DFT results

rutile iron(II) fluoride (space group P4_2/mnm) by r2SCAN+D4 → unit cell dimension a 4.639 Å, cell parameter along the c axis 3.324 Å; vs expt.: a = 4.7 Å (tP6)
skutterudite LaRu4P12 by SCAN → unit cell dimension a 8.053 Å; vs expt.: a = 8.06 Å (powder)
beta-beryllium iodide by revPBE (remark: it relaxed far from the starting structure) → unit cell dimension a 14.064 Å, cell parameter along the c axis 21.559 Å; vs expt.: a = 12.19, c = 21.325 Å (diffraction)
B2 TiCo (space group Pm-3m) by r2SCAN+D4 → unit cell dimension a 2.981 Å; vs expt.: a = 2.986 Å (CsCl type)
L12 FePt3 (space group Pm-3m) by revPBE → unit cell dimension a 3.924 Å; vs expt.: a = 3.88 Å (L1_2)
CaC2-type barium carbide by r2SCANh → unit cell dimension a 4.375 Å, cell parameter along the c axis 7.234 Å; vs expt.: a = 4.4, c = 7.06 Å (C11 type)
orthorhombic BeAl2O4 (beryllium aluminate) (space group Pnma) by BLYP → unit cell dimension a 9.563 Å, b-axis lattice constant 5.562 Å, cell parameter along the c axis 4.483 Å; vs expt.: a = 9.402, b = 5.475, c = 4.426 Å (diffraction, on the paper's own axes)
cubic perovskite cesium calcium chloride (space group Pm-3m) by optB88-vdW → unit cell dimension a 5.373 Å; vs expt.: a = 5.399 Å (cubic perovskite, 260 K, neutron powder diffraction)
SrMgF4 (space group P21) by optB88-vdW → unit cell dimension a 7.510 Å, b-axis lattice constant 16.990 Å, cell parameter along the c axis 7.831 Å, lattice angle β 104.97 °
aragonite-type strontium carbonate by PBE+D3 → unit cell dimension a 6.029 Å, b-axis lattice constant 5.129 Å, cell parameter along the c axis 8.429 Å; vs expt.: a = 6.023 Å (powder X-ray diffraction, on the paper's own axes)
hexagonal Tl (thallium) (space group P6_3/mmc) by HSEsol → unit cell dimension a 3.486 Å, cell parameter along the c axis 5.408 Å; vs expt.: a = 3.457, c = 5.525 Å (hcp, 291 K, 99.995% pure)
rock-salt SmS (space group Fm-3m), 4f electrons in the valence by r2SCAN0 → unit cell dimension a 5.998 Å; vs expt.: a = 5.967 Å (rock salt (NaCl type), black phase, 300 K, x-ray diffraction)